Formula  Symmetry  Case  Method  Remark  Result  expt.
AlB3N2P2  -  ultrathin sheet, +3% in-plane biaxial strain  PBEsol  doubtful  valence band maximum below the vacuum level 5.7 eV  -
B2NP  R3m, No. 160  -  PET-OMat-S (machine-learned potential)  -  lowest optical-branch frequency at the BZ center (negative for an imaginary mode) 293.5 1/cm  -
Mn7CoCr4O16  C222  -  PBE+U  -  cell length a 8.331 Å; lattice parameter b 8.951 Å; unit-cell parameter c 8.529 Å  -
BiSbSeTe2  -  ultrathin sheet, +2% in-plane biaxial strain  HSEsol  -  valence band maximum below the vacuum level 5.7 eV  -
Y2O2Te  I4/mmm  -  PBEsol  -  ρ 6.022 g/cm3; mean nearest-neighbour distance 2.459 Å; cell length a 3.889 Å; unit-cell parameter c 12.30 Å; average of the 4 shortest interatomic distances from the Y site 2.223 Å  -
vanadium(III) metaphosphate  Cc, No. 9  -  PBE+U  -  cell length a 13.48 Å; lattice parameter b 6.563 Å; unit-cell parameter c 9.640 Å; angle β between the conventional lattice vectors a and c 126.7 degrees  -
Ga3N2As  Imm2, No. 44  strained +4.5% in shear between [100] and [010]  PBE  -  density of states within about 0.2 eV of the Fermi energy 0.047 states/eV per atom; total energy per atom referenced to zero strain 4.153 meV/atom; τ_shear 1.971 GPa  -
bismuth monotelluride  R-3m, No. 166  -  LDA  -  calculated energy band gap 0.0 eV  -
Mg3BiPAs2  P-6m2  -  PBEsol  -  cell volume per atom 29 Å3/atom  -
HfMoN2  P-6m2  -  PW91  -  density of states within about 0.2 eV of the Fermi energy 0.425 states/eV per atom; average v_F 4.445 10⁵ m/s  -
MgTaNbO6  P4_2nm, No. 102  -  MACE-MPA-0+D3(BJ) (machine-learned potential)  -  cell volume per atom 12 Å3/atom  -
Al2PBi  P3m1, No. 156  (11-20) biaxial strain, ε_∥ = +2.4%, ε_⊥ = 0  HSEsol  doubtful: the step to a band edge, which was taken from another method's bands, may not hold here  calculated energy band gap 0.0 eV  -
PtS2  P63mc  -  PBE+D3(BJ)  -  lowest optical-branch frequency at the BZ center (negative for an imaginary mode) 31.63 1/cm  -
zinc-blende CdS  F-43m  at 4 GPa  LDA  -  cell volume per atom 23 Å3/atom  CdS (F-43m) at ambient pressure: volume = 24.81 Å³/atom (diffraction)
NaMg4Sc  F-43m, No. 216  +2.4% [111] uniaxial strain, lateral dimensions fixed  SevenNet-0 (machine-learned potential)  -  total energy per atom referenced to zero strain 2.350 meV/atom; applied uniaxial stress (σ > 0 for tension) 1.203 GPa  -
Ta4Mn2B  Fd-3m, No. 227  -  PBE  -  cell volume per atom 15 Å3/atom  -
ordered Zr0.4Ti0.6N  R-3m, No. 166  at 1.5 gigapascals  revPBE  -  density of states within about 0.2 eV of the Fermi energy 0.391 states/eV per atom  -
Al2S3  Cc  on the lattice of Ga2S3  PBE  -  lowest optical-branch frequency at the BZ center (negative for an imaginary mode) 78.82 1/cm  -
BaAg2ZrTe4  Cmm2, No. 35  -  r2SCAN  -  calculated direct gap E_g,dir 1.774 eV  -
rock-salt AgF  Fm-3m  -  PBEsol  -  cell volume per atom 15 Å3/atom  volume = 14.89 Å³/atom (diffraction)
ZrGe2N4  R3m, No. 160  -1.5% [0001] uniaxial strain  PBEsol  -  CBM effective mass 0.17 m₀  -
Mg2Zn5O7  R3m, No. 160  (10-10) biaxial strain, ε_∥ = +1%, ε_⊥ = 0  MACE-MPA-0+D3(BJ) (machine-learned potential)  -  total energy per atom referenced to zero strain 2.278 meV/atom; average in-plane stress (tensile positive) 2.944 GPa  -
Sr2TiRuO6  I4/m, No. 87  (001) biaxial strain, ε_∥ = +2.4%, ε_⊥ = 0  SevenNet-0 (machine-learned potential)  -  total energy per atom referenced to zero strain 14.07 meV/atom; average in-plane stress (tensile positive) 7.213 GPa  -
Bi3Sb3Se4S2  P3m1, No. 156  at 3 gigapascals  rev-vdW-DF2  -  calculated energy band gap 0.0 eV  -
Pd6Ge2Si  P-62m  P-62m order with 42% unlike pairs  SevenNet-l3i5 (machine-learned potential)  -  enthalpy of formation -0.6 eV/atom  -
MnFePtNi9  P4mm, No. 99  -  PBEsol  -  net magnetization 1.0 μB/atom  -
MnFeNi6  P4/mmm  +0.8% biaxial strain in the (001) plane  PET-OMat-S (machine-learned potential)  -  cell volume per atom 11 Å3/atom  -
Ni2AuCuSn4  P2/m, No. 10  -  r2SCAN  -  density of states within about 0.2 eV of the Fermi energy 0.419 states/eV per atom  -
CdMg2ZnTe4  P-42m, No. 111  +2% [100] uniaxial strain  CHGNet 0.3.0+D3(BJ) (machine-learned potential)  -  total energy per atom referenced to zero strain 0.269 meV/atom; applied uniaxial stress (σ > 0 for tension) 0.135 GPa  -
RuCuAl4  P4/mmm  -  PBEsol  -  cell volume per atom 16 Å3/atom  -
CaCu2O2  I4_1/amd, No. 141  at 5 gigapascals  PBE  -  cell volume per atom 13 Å3/atom  -
aluminum niobate  Cmmm, No. 65  +2% [001] uniaxial strain  PBE  -  calculated direct gap E_g,dir 1.568 eV  -